| compound | space group | system | theory | remark | result | lab value |
|---|---|---|---|---|---|---|
| Cr3V | Cmcm, orthorhombic | - | DFT-PBEsol | - | formation enthalpy -0.07 eV/atom | - |
| V8Nb3Zr | P3m1, trigonal | substitutional iron impurity at the vanadium site (Fe_V) (site 2 of 4), 1 out of 24 | DFT-HSE06 | - | DOS within ~0.4 eV of EF 0.744 states/eV per atom | - |
| (110) LaTeO4F surface | C2/m, monoclinic | film 11.8 angstroms in thickness | DFT-HSE06 | - | E_vac − E_VBM 9.98 eV | - |
| (001) Pt8Ta surface | I4/mmm, tetragonal | film 5.9 angstroms in thickness | r2SCAN+SOC | - | DOS within ~0.2 eV of EF 0.938 states/eV per atom | - |
| Pd3PtFe4 | Cmmm, orthorhombic | neutral vacant palladium site (VPd) (site 1 of 3), periodic cell with 32 atoms | DFT-r2SCAN | - | DOS within ~0.4 eV of EF 0.660 states/eV per atom; spin polarisation near the Fermi level -61.39 %; total spin magnetic moment of the cell 56.11 Bohr magnetons; maximum spin magnetic moment on a single atom 3.303 Bohr magnetons | - |
| (110) Ba3O surface | Cmme, orthorhombic | film 9.0 angstroms in thickness | DFT-r2SCAN | - | surface formation energy 0.35 J/m2 | - |
| CoSbTe | P21/c, monoclinic | - | PBEsol+DMFT | - | largest long-lived d-shell local moment in the paramagnetic state 0.100 Bohr magnetons; largest instantaneous d-shell magnetic moment 1.330 Bohr magnetons; mass enhancement factor 1.245 | - |
| AuZn4Ga | P4/mmm | (110) surface, 9.7 Å film | r2SCAN+SOC | - | surface formation energy 0.51 J/m2 | - |
| AlInS3 | C2/m, monoclinic | nanosheet, 2L | DFT (LDA) | - | E_vac − E_VBM 6.72 eV | - |
| La2Sc3 | R-3m | (11-20) surface, 3.4 Å film | DFT-HSE06 | doubtful: it includes the strain energy of another functional's geometry | surface formation energy 1.00 J/m2 | - |
| PtMn3 | Pm-3m, cubic | substitutional cobalt impurity at the manganese site (CoMn), 1 out of 24 | PBEsol+DMFT | - | largest long-lived d-shell local moment in the paramagnetic state 2.385 Bohr magnetons; largest instantaneous d-shell magnetic moment 2.955 Bohr magnetons | - |
| Zn6Cd6S9TeSe2 | P31m, trigonal | - | MACE-MPA-0 (machine-learned potential) | - | transverse elastic wave velocity in the polycrystal 2.073 km s⁻¹; ΘD (elastic) 238.2 K | - |
| (110) Co4RhTi5 surface | P4/mmm, tetragonal | film 8.3 angstroms in thickness | BEEF-vdW | doubtful | work function φ 4.27 eV | - |
| Co6BaAs4 | I4/mmm, tetragonal | substitutional antimony impurity at the arsenic site (SbAs) (4-fold site), 1 out of 16 | DFT-HSE06 | - | DOS within ~0.4 eV of EF 0.355 states/eV per atom | - |
| Rb4SSe | P4/mmm, tetragonal | - | DFT-PBEsol | - | calculated largest gap near EF 1.877 eV; calculated highest occupied to lowest unoccupied eigenvalue gap 1.877 eV | - |
| gadolinium oxychloride (GdOCl) | P4/nmm, tetragonal | substitutional selenium impurity at the chlorine site (SeCl), 1 out of 8 | DFT-HSE06 | - | calculated largest gap near EF 3.678 eV; calculated highest occupied to lowest unoccupied eigenvalue gap 1.421 eV; total spin magnetic moment of the cell 57 Bohr magnetons; maximum spin magnetic moment on a single atom 6.935 Bohr magnetons | - |
| Mg2Cu4SiGeSe7S | Pm, monoclinic | - | SCAN | doubtful: it includes the strain energy of another functional's geometry | ΔE_mix vs. Amm2 Cu4Mg2SiGeS8 and Amm2 Cu4Mg2SiGeSe8 0.595 meV per atom | - |
| NiAu2In | - | (100) film, about 8 Å thick ({110} on the underlying tetragonal axes) | DFT-PBEsol | doubtful | DOS within ~0.2 eV of EF 0.558 states/eV per atom | - |
| Al4MoTi | I-4m2, tetragonal | - | DFT-r2SCAN | - | lattice parameter a 3.905 Å; lattice parameter c 24.05 Å | - |
| W3MoSi8 | P4/mmm | neutral Mo-on-W antisite (site 2 of 2), 48-atom cell, from the pure elements | MACE-MPA-0 (machine-learned potential) | - | defect formation enthalpy ΔHf -0.42 eV | - |
| PbMgSSe | P-6m2, hexagonal | substitutional antimony impurity at the sulfur site (SbS) (next to 6 Mg), 1 out of 8 | DFT-HSE06 | doubtful: it includes the strain energy of another functional's geometry | energy of substitution 2.98 eV | - |
| Pd2ZrHf3 | P4mm, tetragonal | neutral zirconium-on-hafnium antisite (ZrHf) (next to 9 Hf and 5 Pd), periodic cell with 24 atoms | AM05 | - | DOS within ~0.4 eV of EF 0.691 states/eV per atom | - |
| Sn2PtS6 | C2/m | - | rev-vdW-DF2 | - | cell volume per atom 21.5 Å³/atom | - |
| (100) orthorhombic perovskite yttrium indium oxide surface | - | film 11.6 angstroms in thickness | DFT-PBEsol | - | CBM depth below vacuum 3.91 eV | - |
| t-hafnium oxide | - | substitutional vanadium impurity at the hafnium site, V doping level: 6.25% | DFT-r2SCAN | doubtful | calculated largest gap near EF 2.134 eV | undoped HfO2 (P21/c): band gap 5.9 eV |
| Al6C3N2 | R-3m, rhombohedral | substitutional hydrogen impurity at the carbon site (HC) (4-fold site), 1 out of 9 | DFT-PBEsol | - | lattice parameter a 3.219 Å; lattice parameter c 41.05 Å; average distance from the impurity site to the 4 nearest atoms 2.064 Å; atomic volume change ΔΩ/Ω0 -0.654 % | - |
| W5Nb11 | Pm-3m, cubic | neutral vacant tungsten site (VW) (site 2 of 3), W-rich case, periodic cell with 32 atoms | DFT-HSE06 | doubtful: it includes the strain energy of another functional's geometry | defect formation enthalpy ΔHf 3.66 eV | - |
| GaIrSrBa | R3m, rhombohedral | - | DFT-PBEsol | - | c13 8.94 GPa; c33 22.14 GPa; c44 3.03 GPa; Hill-averaged Poisson ratio 0.369; longitudinal sound speed in the polycrystalline material 2.352 km s⁻¹; transverse elastic wave velocity in the polycrystal 1.071 km s⁻¹ | - |
| HgMg3Se4 | P-43m, cubic | substitutional thallium impurity at the mercury site (TlHg), 1 out of 4 | DFT-HSE06 | - | energy of substitution 0.72 eV | - |
| (100) TiZr2N2 surface | C2/m, monoclinic | film 9.2 angstroms in thickness | DFT-r2SCAN | - | DOS within ~0.2 eV of EF 0.807 states/eV per atom | - |
| Al5Cu | - | thin (110)-oriented layer, slab thickness ca. 9 Å, Miller indices {111} in the underlying cubic lattice, Ga substitution at the outermost Al positions | DFT-r2SCAN | - | work function φ 4.09 eV | - |
| (010) SnAuScS2Se surface | Cmcm, orthorhombic | film 7.0 angstroms in thickness | r2SCAN+SOC | - | CBM depth below vacuum 3.70 eV | - |